Calculations on Zn₄RbAs₃ (R3̄m) with r²SCAN+rVV10 yield a mean atomic volume of 22 Å3/atom. In the lab, Zn4RbAs3 (P4/mmm) shows a volume of 22.52 Å³/atom (200 K, diffraction).
Calculations on FeBrF (P2₁/c) with r²SCAN+rVV10 yield a formation energy of -1.5 eV atom⁻¹.
Calculations on Sr₃Li₄Ge₂N₆ (C2/m) with HSEsol yield a calculated minimum direct band gap of 3.44 eV, a ρ_calc of 4.52 g/cm^3 and an energy relative to competing phases of 33 meV per atom.
Calculations on TlAu₃Rb (Cmcm) with r2SCAN meta-GGA yield a mean atomic volume of 34 Å3/atom.
With r²SCAN+rVV10, we obtain for K3Au3As2 (R-3m) a ρ_calc of 6.66 g/cm^3 and a cohesive energy of the solid of 3.08 eV atom⁻¹.
With r²SCAN+U, we obtain for FeNa₂O₃ (P3̄m1) a net magnetic moment μ of 1.0 μB/atom.
With the learned potential PET-MAD, at its own relaxed structure and not DFT's, we obtain for Hf3Nb6P (Cmcm) an equilibrium volume predicted by a machine-learned interatomic potential of 18.66 Å3/atom, a MLIP formation energy of the MLIP-relaxed structure of -0.319 eV atom⁻¹ and a MLIP E_hull (MLIP-relaxed structure) of 27 meV per atom.
Calculations on CoKF₄ (Cmcm) with HSE06 hybrid DFT yield a mean atomic volume of 15 Å3/atom.
Calculations on ScLiK₂F₆ (R3̄m) with HSE06 hybrid DFT yield a formation energy of -3.5 eV atom⁻¹.
Calculations on InPt₂Lu (Fm3̄m) (compare: structure) with DFT (PBE) yield an Eg (PBE) of 0.00 eV.
Calculations on VLiBr₃ (R32) with r²SCAN+rVV10 yield a ρ_calc of 4.25 g/cm^3 and a cohesive energy of the solid of 3.63 eV atom⁻¹.
Calculations on Gd2C6P (P-3m1) with r2SCAN meta-GGA yield a formation energy of -0.5 eV atom⁻¹.